We ran r2SCANh on Ag11Hg6Ge6SbS24 (space group P1) and found that its volume is 23 Å³/atom.

We ran r2SCANh on Ag15Al16SbTe8S24 (space group P1) (spin polarisation off) and found that its volume is 24 Å³/atom.

When Ba4Zn4Ge19 (space group I-43m) is calculated with r²SCAN, the volume is 23 Å³/atom.

When YPaO4 (space group I41/amd) is calculated with r²SCAN, the volume is 13 Å³/atom.

In the lab, CO2 (Pa-3) shows a volume of 14.82 Å³/atom (150 K, diffraction). When carbon dioxide (CO2) (space group Pa-3) is calculated with r²SCAN, the volume is 14 Å³/atom.

We ran r²SCAN on GaSnSbO6 (space group P42nm) and found that its volume is 11 Å³/atom.

We ran r²SCAN on CaYHf8C3N7 (space group R3m) and found that its volume is 12 Å³/atom.

When TiTaW6Hg (space group P4/nmm) is calculated with r²SCAN, the volume is 17 Å³/atom.

When WCrSi (space group I4/mmm) is calculated with GGA-PBEsol, the volume is 14 Å³/atom.

When V4Pd2C3 (space group P-3m1) is calculated with r²SCAN, the volume is 11 Å³/atom.

In the lab, Zr3O (R-3c) shows a volume of 17.83 Å³/atom (diffraction). We ran r²SCAN on Zr3O (space group P6222) (spin polarisation off) and found that its volume is 18 Å³/atom.

When Mg3Ti4GeO12 (space group R-3) is calculated with r²SCAN, the volume is 11 Å³/atom.

When Mg2Zn5O7 (space group I4/mmm) is calculated with HSE, the volume is 10 Å³/atom.

When Y18FeMo5O36 (space group P-3) is calculated with r2SCAN+U, the volume is 14 Å³/atom.

We ran r²SCAN on Pr10H3(SeH)3Se12 (space group P63/m) and found that its volume is 23 Å³/atom.

We ran r²SCAN on Ba2Cu5Si2 (space group C2/m) and found that its volume is 21 Å³/atom.